Simulation summary

- H2HfWO6 (R-3), on the lattice of H2TiWO6: GGA-PBEsol ⟨dNN⟩ 1.516 angstrom, ⟨d⟩ from the Hf site to its 6 NNs 2.044 angstrom
- Al1 Co1 Cu1 Ti1 (P4mm): GGA-PBEsol Debye temperature derived from elastic moduli 471.6 K
- Ga5AlN6 (Cm): PET-OMAD-S (machine-learned potential) Debye temperature derived from elastic moduli 631.5 K
- Nd2CuO4-type La2PdO4, 2 GPa: r²SCAN average volume per atom 14.6 Å3/atom; vs expt.: La2PdO4 (I4/mmm) at ambient pressure: volume = 14.82 Å³/atom (diffraction)
- Ge3 N8 Si3 (Cc), ε_biax = +3% in the (001) plane, all other strains zero: GLLB-SC (remark: doubtful) orientationally averaged effective hole mass (harmonic average) 1.378 mₑ
- Ba2ZrTiO6 (Fm-3m), at 2.5 GPa: GGA-PBE lowest Γ-point phonon frequency excluding acoustic modes (imaginary reported as negative) 114.2 cm-1, mean clamped-ion dielectric constant 5.623, long-wavelength refractive index n∞ averaged over polarisation directions 2.371, ne − no 0.000
- Sc2InYN4 (P4/mmm): GGA-PBE average volume per atom 12.7 Å3/atom
- Co1 O5 Sr1 Y2 (Immm), FM: GGA-PBEsol average volume per atom 12.8 Å3/atom
- AlSb (F-43m), -1.2% biaxial strain in the (111) plane: PBE+D3(BJ) average volume per atom 28.9 Å3/atom; vs expt.: unstrained AlSb (F-43m): volume = 28.86 Å³/atom (diffraction)
- Ge2 Pb1 Si1 (Ima2), ordered variant in Ima2: optB88-vdW (remark: doubtful: it includes the strain energy of another functional's geometry) energy relative to the P-4m2 ordering 9.661 meV/atom
- LaZn (Pm-3m): GGA-PBEsol (remark: without LO-TO splitting) ω_max(Γ) 123 cm-1
- Ge1 O8 Si3 (P2/m): GGA-PBEsol average volume per atom 8.2 Å3/atom